crystal	space group	case	functional	remark	result	experiment
Au6SnSb	Fm-3m, No. 225	-	PBEsol	-	lowest q = 0 optical phonon frequency ν_opt (minus sign if imaginary) 33.38 cm^-1; λ_e-ph 0.816; electronic MFP λ_e (T = 300 K) 5.019 nm	-
HgBr2	P3m1, No. 156	-	LDA	-	computed E_g (direct) 1.423 eV	HgBr2 (Cmc21): band gap 3.6 eV (diffuse reflectance)
LaAu2Zn2	I4/mmm	-	MACE-MPA-0 (machine-learned potential)	-	bulk modulus 77 GPa	-
ordered Ga0.75Al0.25As0.25P0.75	Pmm2, No. 25	-	LDA	-	largest normal-mode wavenumber at the simulation cell's Brillouin-zone center 426.7 cm^-1	-
SnTe2	P-3m1, No. 164	-	rVV10	-	lowest q = 0 optical phonon frequency ν_opt (minus sign if imaginary) 92.32 cm^-1	-
ordered NaInTe0.5Se1.5	C2, No. 5	-	SCAN+rVV10	-	m_e* 0.22 m_e	-
BiSbSe3	Pmn2_1, No. 31	-	BEEF-vdW	-	hole effective mass m_h* harmonically averaged over directions 0.658 m_e; enthalpy of mixing ΔH_mix from the Pnma end members Sb2Se3 and Bi2Se3 4.441 meV per atom	-
ordered Cs0.5Rb0.5BiS2	C2, No. 5	-	LAK	doubtful: it includes the strain energy of another functional's geometry	E_f -0.9 eV/atom	-
SrAlB2O6	R-3, No. 148	-	MACE-MPA-0 (machine-learned potential)	-	bulk modulus 97 GPa	-
gamma-Si3N4	-	-	MS0	-	atomic volume 8 Å^3/atom	Si3N4 (P63/m): volume 10.39 Å³/atom (150 K, diffraction)
CaInAlSe4	I-4, No. 82	-	PET-OMat-S (machine-learned potential)	-	G_VRH 9.04 GPa; E_Hill 23.56 GPa; elastic constant C11 41.77 GPa; elastic constant C12 15.94 GPa; elastic constant C13 17.37 GPa; elastic constant C33 17.26 GPa	-
InAl2P2Sb	P3m1	+3.6% biaxial strain in the (0001) plane	r2SCAN	-	atomic volume 26 Å^3/atom	-
LuSbBr6	C2	-	rVV10	-	atomic volume 34 Å^3/atom	-
Ag3PO4	P-3m1	-	r²SCAN+D3(BJ)	-	computed VBM–CBM gap 0.4 eV	-
MnHgCl2	C2/m	-	LDA	-	net spin moment 0.0 μB per atom	-
Ca3Mg	Pm-3m	-	PBEsol	without LO-TO splitting	highest Γ-point phonon frequency 191 cm^-1	-